- monoclinic PbS (lead sulfide) [P21/m], at 3 GPa: r²SCAN (remark: without LO-TO splitting) top optical phonon 272 cm-1; vs measured: PbS (Fm-3m) at ambient pressure: highest zone-centre phonon = 65 cm⁻¹ (at 300 K)
- monoclinic ordered Mg0.4Cd0.2Hg0.2Zn0.2Te [Cm]: optB88-vdW calculated smallest direct gap 0.970 eV
- antiperovskite InLa3O: HSE density of states within about 0.2 eV of the Fermi level 0.405 states/eV per atom, shear modulus (Hill average) 42.63 GPa, Young's modulus (Hill average) 106.5 GPa, elastic constant C11 128.7 GPa, elastic constant C12 41.81 GPa, elastic constant C44 42.10 GPa
- cubic MoTa2Ti [Fm-3m]: BEEF-vdW density of states within about 0.2 eV of the Fermi level 1.538 states/eV per atom, mean Fermi velocity 4.308 10⁵ m/s, shear modulus (Hill average) 58.92 GPa, Young's modulus (Hill average) 159.9 GPa, elastic constant C11 258.8 GPa, elastic constant C12 150.7 GPa
- orthorhombic SrSnO3 (strontium stannate) [Imma]: GGA-PBEsol volume 13.2 Å³/atom; vs measured: SrSnO3 (Pnma): volume = 13.13 Å³/atom (diffraction)
- Zn4VPN6 [Cm]: MACE-MPA-0 (machine-learned potential) volume 11.4 Å³/atom
- cubic VAg3Te4 [P-43m]: HSE (remark: without LO-TO splitting) top optical phonon 269 cm-1
- Al3Ga [Pm-3m]: PET-OMAD-S (machine-learned potential) energy of formation 0.01 eV/atom